First-principles data

crystal & symmetry & system & measured & theory & formation energy [eV atom⁻¹] \\
\hline
Y$_{6}$C$_{2}$N & C2/m & - & - & DFT-r2SCAN & -0.69 \\
stannite CuZn2InS4 & I-42m & - & - & r2SCAN+rVV10 & -0.80 \\
Ag$_{16}$ScGa$_{7}$Al$_{8}$S$_{32}$ & I-4 & - & - & r2SCANh & -0.85 \\
Y$_{8}$TcSi$_{7}$O$_{28}$ & Cm & - & - & revTPSS & -3.12 \\
ZrTaN3 & Ibca & - & - & DFT-r2SCAN & -1.54 \\
GaSnTe & R-3m & - & - & r2SCAN+rVV10 & -0.20 \\
m-GaTe & - & - & formation enthalpy = -78.8 kJ/mol, or -0.40835 eV/atom (298 K, calorimetry) & r2SCAN+rVV10 & -0.42 \\
Na$_{2}$CdSiS$_{4}$ & Pmn2$_{1}$ & ISPIN = 1 & - & r2SCANh & -1.09 \\
Cs$_{2}$SnSb$_{2}$S$_{6}$ & P-3 & - & - & DFT-r2SCAN & -0.79 \\
MgNiSi$_{2}$O$_{6}$ & C2/c & - & - & r2SCAN+U & -2.75 \\
HgSiF$_{6}$ & R-3 & - & - & r2SCAN+rVV10 & -2.78 \\
In3TeS3 & I-43m & - & - & DFT-r2SCAN & -0.61 \\
HgAu$_{2}$GeTe$_{2}$Se$_{2}$ & C2 & - & - & r2SCAN+rVV10 & -0.07 \\
LiFeGe$_{2}$O$_{6}$ & C2/c & - & - & r2SCAN+U & -1.94 \\
Ni$_{3}$Pd & I4/mmm & - & - & DFT-r2SCAN & 0.04 \\
CaAu$_{3}$In$_{2}$ & Pnma & ISPIN = 1 & - & DFT-r2SCAN & -0.47 \\
Ru$_{2}$BeGe & Fm-3m & - & - & DFT-r2SCAN & -0.27 \\
Zr$_{6}$NiSb$_{2}$ & P-62m & - & - & DFT-r2SCAN & -0.65 \\
ErGaO$_{3}$ & P6$_{3}$cm & - & - & DFT-r2SCAN & -3.05 \\
ZnMoN$_{2}$ & P6$_{3}$mc & - & - & DFT-r2SCAN & -0.43 \\
wurtzite GaN & P63mc & - & formation enthalpy = -160 kJ/mol, or -0.81 eV/atom (298 K, thermochemical tables) & r2SCAN+rVV10 & -0.69 \\
orthorhombic SrBi$_{4}$Ti$_{4}$O$_{15}$ & - & - & - & DFT-r2SCAN & -2.53 \\
SrCaYBiO$_{6}$ & P-1 & - & - & DFT-r2SCAN & -2.67 \\
Mg$_{4}$Te$_{3}$Se & P-43m & - & - & r2SCAN+rVV10 & -1.12 \\
Ho6Ni6In6H & P-6 & no spin & - & DFT-r2SCAN & -0.58 \\
Mg36MoIr17 & P4/mmm & - & - & DFT-r2SCAN & -0.30 \\
Ca16CrSi7O32 & P1 & - & - & DFT-r2SCAN & -3.25 \\
Lu8Ge3VO20 & P1 & - & - & DFT-r2SCAN & -3.19 \\
NaFeAs2O7 & P21/c & - & - & DFT-HSE06 & -1.52 \\
Ca$_{4}$Ga$_{2}$N & I4$_{1}$/amd & - & - & DFT-r2SCAN & -0.69 \\
Bi5Al3Br12 & R-3c & - & - & r2SCAN+rVV10 & -0.90 \\
Rb$_{4}$SiS$_{4}$ & P4$_{2}$/nmc & - & - & r2SCAN+rVV10 & -1.36 \\